Calculated properties

crystal; symmetry; case; theory; remark; result; observed
trigonal Zr₂W₂S₅Se₃; P3m1, No. 156; -; GFN1-xTB (tight binding); doubtful: it relaxed to a cell whose proportions differ from the given one's by over 8%; bulk modulus K 56 GPa; -
tetragonal CuRh₂; I4/mcm, No. 140; -; LDA; -; "DOS near E_F (about ±0.2 eV) 2.207 states/eV per atom; highest spin magnetic moment among all atomic sites 0.009 Bohr magnetons"; -
tetragonal ZrBaO₂Se; P4/mmm, No. 123; -; GW (G0W0@LDA); -; calculated direct band gap 2.951 eV; -
B2 AlRu; -; biaxially strained by -1.2% in the (001) plane; PBEsol; without LO-TO splitting; highest-frequency Γ mode without LO–TO splitting 334 1/cm; -
BiMnS3; C2/m; +2.25% biaxial strain in the (010) plane; rev-vdW-DF2; -; "maximum first-shell Bi–neighbour separation r_max 2.800 Å; lattice strain Δd/d_0 of the (010) planes -1.724 %"; -
YMn3V3Ge6; P6mm; on the lattice of YMn3Nb3Ge6; PBEsol; -; calculated bandgap energy 0.00 eV; -
rhombohedral GaSbTe₃; R3m, No. 160; with the lattice vectors of InSbTe₃; PBE+D3(BJ); -; calculated bandgap energy 0.00 eV; -
cubic Co₂ZnGe; Fm3̄m, No. 225; -; PW91; -; net spin moment 0.10 Bohr magnetons per atom; -
Pb5C4Ge; R3m; -; MACE-MPA-0 (machine-learned potential); -; lowest q = 0 optical phonon frequency ν_opt (minus sign if imaginary) 22.63 1/cm; -
CoBr2; -; sheet, -1.5% biaxial strain in its plane; HSE06; -; highest spin magnetic moment among all atomic sites 2.615 Bohr magnetons; -
tetragonal ZnHg₃Te₄; P4̄m2, No. 115; biaxially strained by -1.2% in the (001) plane; LDA; -; volume per atom 31.6 Å^3/atom; -
hexagonal FeTe; P6₃/mmc, No. 194; +1% uniaxial strain parallel to [0001]; PBE+rVV10L; -; "DOS near E_F (about ±0.2 eV) 0.841 states/eV per atom; mean magnitude of the group velocity on the Fermi surface 3.449 10⁵ m/s; spin polarization near the Fermi level -9.40 %; highest spin magnetic moment among all atomic sites 1.549 Bohr magnetons"; unstrained FeTe (P4/nmm): ordered moment = 2.3 μB (for Fe, approximate)
Hf2MoTiO8; P-4m2; -; PBE; -; net spin moment 0.16 Bohr magnetons per atom; -
SnCs₂I₆ double perovskite; -; biaxially strained by +0.5% in the (110) plane; r2SCAN+D3(BJ)-ATM; -; volume per atom 44.9 Å^3/atom; unstrained SnCs2I6 (Fm-3m): volume = 43.67 Å³/atom (293 K, diffraction)
tetragonal HfSrSb₂Se₂; P4mm, No. 99; -; PBEsol; -; "ρ_calc 7.383 g/cm3; average nearest-neighbor distance ⟨d_NN⟩ 2.850 Å; cell length a 4.089 Å; cell parameter along the c axis 8.981 Å; mean first-shell distance ⟨R⟩ for the Se site 3.303 Å"; -
trigonal Sn₃SiGe₄; P3m1, No. 156; biaxially strained by +1.5% in the (0001) plane; PET-MAD-S 1.6 (machine-learned potential); -; "strain energy E_s 4.308 meV atom⁻¹; average in-plane normal stress (+ tensile, − compressive) 1.663 GPa"; -